Calculated properties

According to PBEsol, the (11-20) surface of ZrWC (space group P3m1) (6.2 Å film) has a surface formation energy of 2.93 J/m2.

According to PBEsol, neutral $\mathrm{P_{i}}$ in Al$_3$P$_2$As (space group P3m1, no. 156) (under -1.2% of biaxial strain in the (0001) plane ({111} on the underlying cubic axes), 24-atom cell) (remark: doubtful: the moment doesn't fit the electron count, so bands are partly filled on this k-mesh) has a net magnetic moment of the simulation cell (spin only) of 0.781 μ_B and a largest local spin magnetic moment μ$_{spin}$ of 0.195 μ_B.

At the LDA level, a 2D slab of HfZrSeSO$_4$ shows a formation energy from the elements of -2.58 eV atom⁻¹.

According to PBE+D3(BJ), a 2D slab of Hf$_2$TiSnS$_8$ (space group Cm, no. 8) (1 layer) has a formation energy from the elements of -1.20 eV atom⁻¹.

At the HSE06@PBE level, the InAl$_2$P$_2$As(11$\bar{2}$0) surface (space group P3m1, no. 156) (4.0 Å film) shows a theoretical energy gap of 2.74 eV.

At the LDA level, $\mathrm{Ge_{P}}$ in TiPBr (space group P3m1, no. 156) (1 in 9) (remark: doubtful: the moment doesn't fit the electron count, so bands are partly filled on this k-mesh) shows a theoretical largest energy gap near the Fermi level of 0.651 eV and a theoretical HOMO-LUMO gap of 0.000 eV.

At the PBEsol level, Li$_2$SeO$_4$ (space group Cmcm, no. 63) shows a hole effective mass (harmonic mean over directions) of 2.306 m0.

According to WC, a 2D slab of SiGeS$_2$Se$_2$ (remark: doubtful: the k-mesh, or the interpolation on it, may be too coarse) has a WF of 5.49 eV.

At the PBEsol level, the (010) surface of Ru4CoNiAl6 (space group Cmmm) (6.2 Å film) shows a mean nearest-neighbour (NN) spacing of 2.507 Å, an extent of the slab's atomic coordinates along the surface normal of 4.086 Å and a shortest interatomic contact of 2.482 Å.

At the WC level, a neutral nitrogen interstitial in Al₂GaInN₄ (space group P4̄2m, #111) (32-atom supercell) shows a net magnetic moment of the simulation cell (spin only) of 1 μ_B and a largest local spin magnetic moment μ$_{spin}$ of 0.186 μ_B.

According to PBEsol, GeSi$_9$ (space group Cm, no. 8) has an a-axis length of 6.679 Å, a lattice parameter b of 19.29 Å and a cell length c of 3.857 Å.

According to LDA, Ga$_2$Al$_4$SbPAs$_4$ (space group C222, no. 21) has an average electron effective mass of 0.08 m0.

At the PBE level, a 2D slab of HfSeTe (space group P3m1, no. 156) (1 layer) shows a WF of 4.82 eV.

According to PBEsol, the wurtzite SnC(11$\bar{2}$0) surface (space group P6$_3$mc, no. 186) (8.9 Å film, hydrogen-capped) has an IP of 4.63 eV.

At the WC level, Li$_2$CuO$_2$ (space group Immm, no. 71) (remark: doubtful: it includes the strain energy of another functional's geometry) shows a formation energy from the elements of -1.38 eV atom⁻¹. Measurements on it find a formation enthalpy of -778.2 kJ/mol, or -1.613 eV/atom (powder, 298 K, oxide melt drop solution calorimetry).

At the LDA level, neutral $\mathrm{V_{Ga}}$ in InGaZnO$_4$ (space group R3m, no. 160) (28-atom cell) shows a net magnetic moment of the simulation cell (spin only) of 3 μ_B and a largest local spin magnetic moment μ$_{spin}$ of 0.478 μ_B.